First-principles data

| compound | space group | system | method | remark | result | experiment |
|---|---|---|---|---|---|---|
| hexagonal La2O3 | P-3m1 | Cd substituting for La, 1 in 18 | HSE06 | - | computed largest gap near EF 4.626 eV; computed E_gap (HOMO-LUMO) 0.000 eV; total spin moment per cell 1 μ_B; highest spin moment of any atom 0.227 μ_B | undoped La2O3 (P-3m1): band gap = 5.5 eV |
| cubic In6Ga2PtO8 | #225 | - | LC-ωPBE | - | computed largest gap near EF 6.137 eV; computed E_gap (HOMO-LUMO) 6.137 eV | - |
| tetragonal Rb4TlF5 | #79 | neutral Tl-site vacancy, supercell of 40 atoms | HSE06 | - | computed largest gap near EF 3.282 eV; computed E_gap (HOMO-LUMO) 1.488 eV; total spin moment per cell 1 μ_B; highest spin moment of any atom 0.308 μ_B | - |
| trigonal GaAl2PSb2 | #156 | neutral P antisite on the Sb site (next to 3 Al and 1 Ga), supercell of 54 atoms | HSE06 | - | computed largest gap near EF 0.408 eV; computed E_gap (HOMO-LUMO) 0.408 eV | - |
| tetragonal Cu2MnSiSe4 | #121 | substitutional Sb on the Si site, site fraction 1/4 | r²SCANh | doubtful: the moment doesn't fit the electron count, so bands are partly filled on this k-mesh | computed largest gap near EF 0.388 eV; computed E_gap (HOMO-LUMO) 0.000 eV; total spin moment per cell 19.5 μ_B; highest spin moment of any atom 4.444 μ_B | - |
| wurtzite-stannite Cu2CdSiSe4 | - | - | HSE06 | - | computed largest gap near EF 1.576 eV; computed E_gap (HOMO-LUMO) 1.576 eV | - |
| Cs4Cu2SbBi | Amm2 | Zn substituting for Cu, 25% Zn | HSE06 | doubtful: a hybrid seldom loses a moment, so this one has probably kept a false state from its start | computed largest gap near EF 0.915 eV; computed E_gap (HOMO-LUMO) 0.000 eV; total spin moment per cell 0.000 μ_B; highest spin moment of any atom 0.000 μ_B | - |
| Cu2ZnSnS4 | I-4 | Se substituting for Zn, 1 in 4 | HSE06 | - | computed largest gap near EF 1.368 eV; computed E_gap (HOMO-LUMO) 1.368 eV | - |
| rhombohedral Be2Zn3Se5 | #160 | neutral Se-site vacancy (site 3 of 5), supercell of 40 atoms | HISS | - | computed largest gap near EF 2.104 eV; computed E_gap (HOMO-LUMO) 2.104 eV | - |
| wurtzite gallium monoarsenide | - | substitutional Ti on the Ga site, site fraction 1/24 | HSE06 | doubtful | computed largest gap near EF 1.542 eV | undoped GaAs (zincblende, F-43m): band gap = 1.42 eV (300 K, spectroscopic ellipsometry) |
| GeS2 | P42/nmc | Sn substituting for S, 1 in 16 | HSE06+D3(BJ) | - | computed largest gap near EF 1.302 eV; computed E_gap (HOMO-LUMO) 1.302 eV | undoped GeS2 (amorphous): optical gap = 3.07 eV |
| Ca4Hf4O11 | Pm | Y substituting for Hf (6-fold site), 1 in 8 | DD-RSH-CAM | - | computed largest gap near EF 3.258 eV; computed E_gap (HOMO-LUMO) 1.759 eV; total spin moment per cell 1 μ_B; highest spin moment of any atom 0.029 μ_B | - |
| BiSb3SeTe5 | - | free-standing 2D crystal | LDA | - | computed largest gap near EF 0.692 eV; computed E_gap (HOMO-LUMO) 0.692 eV | - |
| tetragonal ordered ZnS0.5Se0.25Te0.25 | #115 | neutral Se antisite on the Te site, supercell of 32 atoms | HSE06 | - | computed largest gap near EF 1.942 eV; computed E_gap (HOMO-LUMO) 1.942 eV | - |
| triclinic copper(II) tantalate (CuTa2O6) | #2 | substitutional Hf on the Ta site, site fraction 1/8 | HISS | not the ground state; doubtful | computed largest gap near EF 2.806 eV | undoped CuTa2O6 (phase not stated): band gap = 2.4 eV (approximate) |
| monoclinic ordered Cd0.4Zn0.6Te | #8 | substitutional Ga on the Cd site (site 2 of 2), site fraction 1/6 | HSE06 | doubtful: the moment doesn't fit the electron count, so bands are partly filled on this k-mesh | computed largest gap near EF 1.230 eV; computed E_gap (HOMO-LUMO) 0.000 eV; total spin moment per cell 0.750 μ_B; highest spin moment of any atom 0.188 μ_B | Cd0.4Zn0.6Te (alloy, zinc blende, F-43m): optical gap = 1.7 eV (film, direct; thermally evaporated, annealed at 400 C in Ar, UV-VIS-NIR spectroscopy) |